DFT results

Compound  Space group  Case  Theory  E_form [eV/atom]  experiment
orthorhombic Ba2KO  Cmme, no. 67  -  r2SCAN+rVV10  -1.4  -
orthorhombic SiBr3F  Pnma, no. 62  -  r2SCAN meta-GGA  -1.5  -
Ca7ZnMo8O32  P1  no spin  r2SCANh  -2.6  -
B2 GaRu  -  -  r2SCAN meta-GGA  -0.3  formation enthalpy = -70.8 kJ/mol (give or take 0.024, by direct synthesis calorimetry)
monoclinic GaIn15Te8S16  Cm, no. 8  -  HSEsol  -0.6  -
orthorhombic RhNi31Mo16  Fmm2, no. 42  -  r2SCAN meta-GGA  0.0  -
tetragonal Bi3La4Te  I4/mmm, no. 139  -  r2SCAN meta-GGA  -1.5  -
tetragonal Zn3Mg2Se5  I-4m2, no. 119  -  r2SCAN+rVV10  -1.1  -
rhombohedral SnPd2Li4  R-3m, no. 166  -  r2SCAN+rVV10  -0.4  -
tetragonal Mo4TbNa5O16  I4_1/a, no. 88  -  r2SCAN meta-GGA  -2.4  -
monoclinic In15Ca8SbO32  Cm, no. 8  no spin  r2SCANh  -2.2  -
rhombohedral Al2Zn2O5  R3m, no. 160  -  r2SCAN meta-GGA  -2.5  -
beta-Cu4Ti  -  -  r2SCAN meta-GGA  -0.1  formation enthalpy = -27.65 kJ/mol (calorimetry)
monoclinic Al14Mg3O24  Cm, no. 8  -  r2SCAN+rVV10  -3.3  -
tetragonal CoFe4V  P4/mmm, no. 123  -  r2SCAN meta-GGA  -0.1  -
CrNi27Si26  Pm-3m  no spin  r2SCAN meta-GGA  -0.2  -